Calculated properties

formula & symmetry & method & computed band gap [eV] & lab value \\
\hline
K3Ca2SbO6 & C2/m & r²SCAN+rVV10 & 3.50 & - \\
chalcopyrite InLiTe2 & I-42d & hybrid DFT (HSE06) & 2.24 & band gap = 1.5 eV (tetragonal, direct) \\
Ge15S48Si16Zn & P1 & hybrid DFT (HSE06) & 2.94 & - \\
KSnTe2 & I4/mcm & hybrid DFT (HSE06) & 0.00 & - \\
wolframite-type MgO4W & - & hybrid DFT (HSE06) & 4.86 & band gap = 4.95 eV (77 K, excitation threshold of thermally stimulated luminescence) \\
Bi2Pb5Te8 & P-3m1 & hybrid DFT (HSE06) & 0.95 & - \\
Zr3InC2 & P63/mmc & DFT (r2SCAN) & 0.00 & - \\
Be8Mg7P32Si16Tc & P1 & DFT (r2SCAN) & 0.31 & - \\
Bi2Li4O5 & P-1 & DD-r²SCANH with spin-orbit coupling & 4.34 & - \\
N2SiZn & Pmc21 & hybrid DFT (HSE06) & 4.22 & - \\
B2O6PbTi & R-3 & hybrid DFT (HSE06) & 4.09 & - \\
Ga2MgTe4 & I-4 & G0W0 with spin-orbit coupling & 2.32 & - \\